Computed values

At the PET-OMat-S (machine-learned potential) level, the (110) surface of YScN2 (P4/mmm) (21.3 Å film) shows a surface energy γ of 0.93 J/m^2.
At the DFT-LDA level, the V<sub>3</sub>B<sub>2</sub>(100) surface (P4/mbm, No. 127) (11.5 Å thick film) shows a theoretical E<sub>g</sub> of 0.00 eV. In experiments on bulk V3B2 (P4/mbm), the band gap is 0 eV (metallic, no gap).
At the GGA-PBEsol level, B2 TiRu (Pm-3m, No. 221) shows a volume of 14.1 Å^3/atom. Experimentally, it has a volume of 14.42 Å³/atom (diffraction).
According to DFT-LDA, the (100) surface of Fe2CoNi (Imm2) (4.9 Å film) has an average DOS within approximately ±0.2 eV of the Fermi level of 1.005 states/eV per atom, a spin polarization around the Fermi energy of -63.87 % and a largest atomic spin magnetic moment of 2.986 μB.
At the HSE06@PBE level, the wurtzite-derived ZnSiN<sub>2</sub>(100) surface (7.9 Å thick film) shows a valence band maximum below the vacuum level of 6.56 eV.
According to GGA-PBE, In<sub>Ge</sub> (site 2 of 3) in ordered Sn<sub>0.125</sub>Ge<sub>0.625</sub>Si<sub>0.25</sub> (Cm, No. 8) (x_In = 10%) has a lattice constant a of 8.222 Å, a unit-cell edge length b of 8.297 Å, a cell parameter along the c axis of 7.131 Å, an avg. dopant–NN distance (4 neighbors) of 2.653 Å and a lattice volume change on a per-atom basis of 2.767 %.
According to GGA-PBEsol, Zn<sub>In</sub> in Zr<sub>2</sub>InC MAX phase (x_Zn = 25%) has an average DOS within approximately ±0.4 eV of the Fermi level of 0.462 states/eV per atom.
At the r2SCAN+rVV10 level, Cd substituting for Al (site 2 of 3) in Ga5Al3Se8 (P3m1) (1 in 12) (remark: doubtful: it includes the strain energy of another functional's geometry) shows a ΔE<sub>sub</sub> of 1.33 eV.